Simulation summary

Th2S3-type Ti2O3 (Pnma, no. 62) | DFT (PBE) | volume per atom 9 Å³/atom; vs measured: Ti2O3 (R-3c): volume 10.44 Å³/atom (diffraction)
α-cristobalite SiO2 (P41212, no. 92) | DFT (PBEsol) | volume per atom 15 Å³/atom; vs measured: volume 14.11 Å³/atom (10 K, diffraction)
Pb4CdSnTe6 (P-3m1) | DFT-LDA | directional harmonic mean hole mass ⟨1/m_h*⟩⁻¹ 0.181 mₑ
cubic perovskite TiSrO3, +1.5% biaxial strain in the (001) plane | rigid-ion Morse (force field) | strain energy per atom 4.145 meV per atom | mean in-plane stress (negative in compression) 3.580 GPa
Cd5S3Se2 (I-4m2) | DFT (PBEsol) | volume per atom 26 Å³/atom
HgCdS2 (P-4m2, no. 115), +4.5% shear strain between [110] and [001] | DFT (PBEsol) (remark: without LO-TO splitting) | highest Γ-point phonon frequency 278 cm⁻¹
Cd2VGe (P4/mmm, no. 123) | SevenNet-l3i5 (machine-learned potential) | min. optical phonon freq. at Γ (imag. as negative) 53.54 cm⁻¹
Al2InP3 (Imm2, no. 44), on the lattice of InAl2As3 | DFT (PBE) | bulk modulus B 43 GPa